DFT results

| formula | symmetry | system | observed | functional | remark | result |
|---|---|---|---|---|---|---|
| monoclinic Sn3SeTe2 (010) surface | C2/m, no. 12 | 13.1 Å film | - | LDA | - | electron affinity 4.3 eV |
| monoclinic Li2ZnSiGeO6 | P2, no. 3 | - | - | rigid-ion Morse (force field) | - | volume 14 Å³/atom |
| tetragonal MgZnTe2 | P-4m2, no. 115 | - | - | WC | - | hole mass (harmonic mean over directions) 0.270 m_e |
| In2AlPAs2 | P3m1 | neutral As vacancy (next to 1 Al and 3 In), 24-atom cell | - | HSE | doubtful | net spin moment of the cell 0.500 μB; largest spin moment on one atom 0.058 μB |
| TiN | - | neutral titanium vacancy (VTi), 32-atom cell | - | GGA-PBEsol | - | density of states within about 0.4 eV of the Fermi level 0.396 states/eV per atom |
| CaAl2Si2 | P-3m1 | (11-20) surface, 6.2 Å film | - | RPBE | - | work function 4.1 eV |
| trigonal WMoN2 | P3m1, no. 156 | nitrogen-site sulfur (SN) (site 1 of 8), 12.5% S | - | rev-vdW-DF2 | - | density of states within about 0.4 eV of the Fermi level 0.476 states/eV per atom |
| orthorhombic CaMg14Mn | Amm2, no. 38 | neutral magnesium vacancy (VMg) (site 6 of 7), 32-atom cell, from the pure elements | - | LDA | doubtful: it includes the strain energy of another functional's geometry | defect formation energy 0.8 eV |
| monoclinic Si4C3Ge | Cm, no. 8 | carbon-site arsenic (AsC) (site 2 of 3), 8.33% As | - | GGA-PBE | - | lattice constant a 12.65 Å; lattice constant b 3.242 Å; lattice constant c 5.913 Å; mean distance from the doped site to its 4 nearest neighbours 2.397 Å; change in volume per atom 4.243 % |
| monoclinic Mo2S3Se | P2_1/m, no. 11 | sheet, 3 layers | - | LDA | doubtful | electron affinity 4.3 eV |
| 1T-NbSe2 | P-3m1, no. 164 | sheet, 1 layer | NbSe2 (P63/mmc): work function = 5.9 eV | PBE+D3(BJ) | - | work function 4.9 eV |
| rhombohedral NiClI | R3m, no. 160 | sheet, 2 layers | - | LDA | - | largest spin moment on one atom 0.000 μB |
| wurtzite GaAs | P63mc | - | GaAs (F-43m): band gap = 1.43 eV (bulk) | PBE0@PBE | - | calculated band gap 1.8 eV |
| hexagonal Na3Sb | P63/mmc | - | band gap = 1.1 eV (hexagonal, n-type photocathode) | GGA-PBEsol | - | calculated band gap 0.4 eV |
| rhombohedral In4PAs3 | R3m, no. 160 | neutral indium vacancy (VIn) (site 3 of 4), 32-atom cell | - | r²SCAN | - | mean outward shift of the defect site's first shell of neighbours -0.133 Å; largest shift of a host atom 0.370 Å |
| orthorhombic Sb2O3 (001) surface | Pccn, no. 56 | 8.1 Å film | - | GGA-PBEsol | - | ionization energy 5.8 eV |
| InGaNAs | P3m1 | - | - | PBE+D3(BJ) | - | density of states within about 0.2 eV of the Fermi level 0.116 states/eV per atom |
| orthorhombic CsRbO2 | Imm2, no. 44 | - | - | r²SCAN | - | lattice constant a 4.235 Å; lattice constant b 6.278 Å; lattice constant c 7.307 Å; density 4.279 g/cm³; mean distance to the nearest neighbour 2.188 Å; shortest distance between two atoms 1.501 Å |
| anti-CdI2-type Ti2O | P-3m1 | - | - | LDA | - | density of states within about 0.2 eV of the Fermi level 0.377 states/eV per atom |
| monoclinic Li12Cl9IBr2 | C2/m, no. 12 | - | - | LDA | - | energy of formation -2.1 eV/atom |
| cubic Cd4S3O | Pm-3m, no. 221 | - | - | GGA-PBEsol | - | density 6.447 g/cm³; mean distance to the nearest neighbour 2.625 Å; lattice constant a 5.250 Å; mean distance from O to its 6 nearest neighbours 2.625 Å; mean distance from S to its 6 nearest neighbours 2.625 Å |
| orthorhombic Si3CGe2 (100) surface | Imm2, no. 44 | 5.4 Å film | - | GGA-PBEsol | - | work function 5.0 eV |
| trigonal CuAl2 | P-3m1, no. 164 | copper-site manganese (MnCu), 1 in 9 | - | PW91 | doubtful | density of states within about 0.4 eV of the Fermi level 0.331 states/eV per atom |
| θ-Al2O3 | - | - | volume = 9.37 Å³/atom (diffraction) | AM05 | - | volume 9 Å³/atom |
| MoSiC2 | P3m1 | - | - | r²SCAN | - | lattice constant a 3.107 Å; lattice constant c 10.98 Å |
| SnC | - | sheet | - | PET-OMat-S (machine-learned potential) | - | mean in-plane Young's modulus of the sheet 92.32 N/m |
| tetragonal Na2Au (101) surface | I4/mcm, no. 140 | 8.8 Å film | - | GGA-PBEsol | - | density of states within about 0.2 eV of the Fermi level 0.305 states/eV per atom |
| CuPt-ordered Ga2PAs (11-20) surface | R3m, no. 160 | 7.8 Å film | - | PBE+D3(BJ) | - | surface energy 0.9 J/m2 |
| GaS | - | sheet | - | GGA-PBE | - | calculated widest gap near the Fermi level 2.346 eV; calculated gap between filled and empty levels 2.346 eV |
| trigonal WSiC2 (11-20) surface | P3m1, no. 156 | 7.7 Å film | - | r²SCAN | doubtful: it includes the strain energy of another functional's geometry | surface energy 2.1 J/m2 |
| trigonal PbSiGe2 | P3m1, no. 156 | neutral lead vacancy (VPb) (next to 3 Ge and 1 Si), 32-atom cell, from the pure elements | - | PET-MAD-S 1.6 (machine-learned potential) | - | defect formation energy 1.5 eV |
| orthorhombic Sc2AlN3 (001) surface | Immm, no. 71 | 18.3 Å film | - | GGA-PBEsol | - | ionization energy 3.4 eV |